{"formula": "Pb2CdSn2S5", "sg": "No. 166", "xc": "PET-MAD-S 1.6 (machine-learned potential)", "shear modulus (Hill average) [GPa]": 18.50, "Young's modulus (Hill average) [GPa]": 50.27, "elastic constant C11 [GPa]": 78.62, "elastic constant C12 [GPa]": 51.57, "elastic constant C13 [GPa]": 46.35, "elastic constant C33 [GPa]": 86.16}
{"formula": "AuP", "sg": "No. 74", "xc": "PBEsol", "shear modulus (Hill average) [GPa]": 28.65, "Young's modulus (Hill average) [GPa]": 74.15, "Poisson's ratio (Hill average)": 0.294, "longitudinal speed of sound in a polycrystal [km/s]": 3.235, "transverse speed of sound in a polycrystal [km/s]": 1.747, "elastic Debye temperature [K]": 213.3}
{"formula": "zinc-blende gallium(III) nitride", "sg": "No. 216", "xc": "r2SCAN", "shear modulus (Hill average) [GPa]": 114.2, "Young's modulus (Hill average) [GPa]": 287.0, "elastic constant C11 [GPa]": 285.9, "elastic constant C12 [GPa]": 152.1, "elastic constant C44 [GPa]": 163.3, "Poisson's ratio (Hill average)": 0.257, "measured": "C11 285 GPa (4.7 K, picosecond acoustics); GaN (F-43m): Young's modulus 293 GPa (film, Berkovich nanoindentation), C12 149 GPa (film, 515 nm, 295 K, surface Brillouin scattering), C44 157.7 GPa (film, 515 nm, 295 K, surface Brillouin scattering); GaN (P63mc): Poisson's ratio 0.183 (298 K); GaN (hexagonal, P63mc): shear modulus 121 GPa (Voigt average of measured single-crystal stiffnesses)"}
{"formula": "Zn3STe2", "sg": "No. 44", "xc": "PET-OMAD-S (machine-learned potential)", "shear modulus (Hill average) [GPa]": 26.41, "Young's modulus (Hill average) [GPa]": 68.35, "Poisson's ratio (Hill average)": 0.294, "longitudinal speed of sound in a polycrystal [km/s]": 4.094, "transverse speed of sound in a polycrystal [km/s]": 2.211, "elastic Debye temperature [K]": 252.1}